Calculated properties

[PBEsol+D3(BJ)] Cd2HgSeTe2 (I-4m2) (remark: doubtful: so small a gap may close between the k-points): computed bandgap = 0.1 eV
[r2SCAN] Ga3AlN4 (P3m1, no. 156), uniaxial strain ∥ [11-20]: -0.75%: hole effective mass mh* harmonically averaged over directions = 0.565 m₀, elastic strain energy = 0.591 meV per atom, uniaxial stress (+ tensile, − compressive) = -2.340 GPa
[MACE-MPA-0 (machine-learned potential)] MnLiF4 (I41/amd, no. 141) (remark: not the ground state): cell volume per atom = 12 Å³ per atom
[PBEsol] CoCl2, freestanding sheet, +1.5% uniaxial strain along the shortest lattice vector, other dimensions fixed: lowest ω_opt(Γ) (< 0 if imaginary) = 154.9 1/cm
[PBE] In2Sc3YN6 (Cm, no. 8): cell volume per atom = 13 Å³ per atom
[PW91] wurtzite InP: cell volume per atom = 27 Å³ per atom; vs measured: InP (F-43m): volume 25.03 Å³/atom (diffraction)
[optB88-vdW] CaGa2H2 (P-3m1): density of states within about 0.2 eV of the Fermi energy = 0.054 states/eV per atom
[HSEsol] TiF3, sheet, -1% biaxial strain in its plane (remark: doubtful: this k-mesh is coarse for a metal): conduction band minimum below the vacuum level = 3.9 eV
[r2SCAN] Pt4GeSi3 (Pmc21, no. 26): a-axis lattice constant = 3.623 Å, cell length b = 12.04 Å, c-axis lattice parameter = 5.668 Å, volumetric mass density = 12.59 g/cc, average nearest-neighbour interatomic distance = 2.429 Å, minimum first-shell distance around Ge = 2.489 Å
[LDA] chalcopyrite AlAgSe2: computed lowest direct bandgap = 0.854 eV; vs measured: band gap 2.7 eV (powder, diffuse reflectance)
[optB86b-vdW] t-ZrO2 (remark: doubtful: it includes the strain energy of another functional's geometry): energy difference ΔE with respect to the P21/c phase = 24.74 meV per atom
[Tersoff (force field)] zinc-blende GaN (F-43m), +3% uniaxial strain along [111]: cell volume per atom = 12 Å³ per atom; vs measured: unstrained GaN (P63mc): volume 11.52 Å³/atom (diffraction)
[Stillinger-Weber (force field)] Zn2SSe (R3m): energy difference ΔE with respect to the P-4m2 ordered configuration = 1.908 meV per atom
[rSCAN] BiAl3O6 (Pm): electron band mass = 0.79 m₀
[LDA] Li4SbTaO6 (C2, no. 5): computed lowest direct bandgap = 3.107 eV
[TPSS] RuTiSr2O6 (P4/mmm, no. 123), at p = 1.5 GPa: density of states within about 0.2 eV of the Fermi energy = 0.309 states/eV per atom, spin polarisation of the electronic states near the Fermi level = 21.54 %, maximum local spin moment = 0.790 μ_B
[LDA] AuTi3La2Si4 (P-4m2, no. 115) (remark: doubtful): density of states within about 0.2 eV of the Fermi energy = 0.874 states/eV per atom
[PBEsol] VLaBa2O6 (C2/m, no. 12): computed lowest direct bandgap = 1.634 eV
[RPBE] Al2TaTi (C2/m, no. 12), uniaxial strain ∥ [010]: +1.5%: density of states within about 0.4 eV of the Fermi energy = 0.631 states/eV per atom
[PBEsol] FeSi-type OsSi (P213): computed lowest direct bandgap = 0.561 eV; vs measured: band gap 0.34 eV (cubic FeSi type, 300 K)
[PBEsol] Ag2SrAs2 (I4/mmm, no. 139): density of states within about 0.2 eV of the Fermi energy = 0.379 states/eV per atom
[MS2] Co2NiAl6 (P-3m1): density of states within about 0.2 eV of the Fermi energy = 0.611 states/eV per atom
[optB88-vdW] GaB5N3Sb3 (P3m1, no. 156), at p = 4.5 GPa: density of states within about 0.4 eV of the Fermi energy = 0.222 states/eV per atom
[PW91] NbZrTi2Ge2Si6 (C222, no. 21), (010)-plane biaxial strain: -1.6%: computed bandgap = 0.0 eV
[PBE0] AlBNAs (P-6m2), on the lattice of AlBNP: computed lowest direct bandgap = 1.511 eV
[PBEsol] Li3PO4 (Pnma), -2% biaxial strain in the (001) plane: elastic strain energy = 4.694 meV per atom, average in-plane normal stress (+ tensile, − compressive) = -3.484 GPa
[PBEsol] Cd4Te3Se (P-43m, no. 215), fixed Hg4Te3Se cell: hole effective mass mh* harmonically averaged over directions = 0.119 m₀
[rigid-ion Morse (force field)] Ti3SrBa2O9 (Cmmm, no. 65), (001)-plane biaxial strain: -1%: cell volume per atom = 12 Å³ per atom
[r2SCAN] Na2IBr (P4/mmm, no. 123): volumetric mass density = 3.459 g/cc, average nearest-neighbour interatomic distance = 3.113 Å, a-axis lattice constant = 4.415 Å, c-axis lattice parameter = 6.225 Å, ⟨d⟩ from the Na site to its 6 NNs = 3.119 Å
[PBE] ZrHf3N2 (Amm2, no. 38), (100)-plane biaxial strain: -0.75%: longest center-to-vertex distance in the N coordination polyhedron = 2.280 Å, strain perpendicular to the (100) plane = 0.402 %
[PBEsol] NbRu2Al (Fm-3m), at 3 GPa: computed bandgap = 0.0 eV
[rev-vdW-DF2] SnGeO2 (Cm, no. 8): cell volume per atom = 17 Å³ per atom